Calculated properties

| compound | space group | system | measured | functional | calculated electronic band gap [eV] |
|---|---|---|---|---|---|
| m-hafnium oxide (1 0 0) | - | 10.0 Å film | bulk HfO2 (P21/c): band gap 5.9 eV | sX-LDA | 4.82 |
| Cs2MnBr6 | Fm-3m | - | - | HISS | 1.45 |
| CeCoGeH | P4/nmm, no. 129 | - | - | HISS | 0.00 |
| Mg$_{8}$Pt$_{2}$Bi$_{3}$ (1 1 0) | Cmmm, no. 65 | 15.3 Å film | - | DFT-PBEsol | 0.00 |